DFT results

cubic Ag4SnBi (F-43m) was studied in DFT-PBEsol, where its N(E) within ~0.2 eV of EF equals 0.362 states/eV per atom.
TiTaMoCo (F-43m) was studied in DFT-r2SCAN, where its E_f equals -0.2 eV per atom.
Within DFT (LDA), γ-gallium selenide (R3m) (at 4.5 GPa) is found to have a calculated Eg^dir of 0.746 eV. As measured, GaSe (R3m) at ambient pressure has a band gap of 2.0 eV.
Within DFT-PBEsol, bcc iron (Im-3m) is found to have a lattice parameter along the a axis of 2.785 angstrom, a D_calc of 8.590 g cm⁻³, a ⟨dNN⟩ of 2.412 angstrom, a minimum first-shell distance around Fe of 2.412 angstrom and a maximum first-shell bond length around iron of 2.412 angstrom. Experiment gives Fe (Im-3m) a = 2.932 Å (bcc, high-temperature, above 1394 C) and a density of 7.86 g/cm³ (pure).
tetragonal MgMnSe2 (P-4m2) (at 1.5 GPa) was studied in DFT-r2SCAN, where its net magnetization equals 1.2 Bohr magnetons per atom.
Within DFT-PBEsol, ScAl6GaN8 (P3m1) is found to have a polycrystalline shear modulus in the Voigt-Reuss-Hill approximation of 91.66 GPa, a Young's modulus (Voigt–Reuss–Hill average) of 236.9 GPa, a C11 of 344.3 GPa, a C12 of 127.0 GPa and a C13 of 109.8 GPa.
Within PET-OMat-S (machine-learned potential), orthorhombic Ba2ZnO3 (Immm) ([100] axis strained uniaxially by +1%) is found to have an energy difference ΔE with respect to the unstrained lattice of 0.499 meV/atom and a uniaxial stress (tension positive) of 0.874 GPa.
YbFe2Ge2 (I4/mmm) (spins ferromagnetic) was studied in DFT-PBEsol, where its E_f equals -0.4 eV per atom.
trigonal InAl3As2P2 (P3m1) (uniaxial strain ∥ [11-20]: -1.5%, transverse dimensions constant) was studied in DFT-r2SCAN, where its calculated energy band gap equals 1.8 eV.
Within PET-OMat-S (machine-learned potential), orthorhombic FePt2Pd (Pmmm) is found to have a minimum optical phonon frequency ω_min at the Γ point (imaginary modes negative) of 87.77 cm⁻¹.
Within DFT-HSE06, tetragonal zinc selenide (P42/mnm) is found to have a V/N of 24 Å3/atom. Experiment gives ZnSe (F-43m) a volume of 22.55 Å³/atom (diffraction).
rhombohedral Y5Ti3N8 (R-3m) (uniaxial strain ∥ [1-100]: +1.6%, transverse dimensions constant) was studied in DFT (LDA), where its N(E) within ~0.4 eV of EF equals 0.289 states/eV per atom.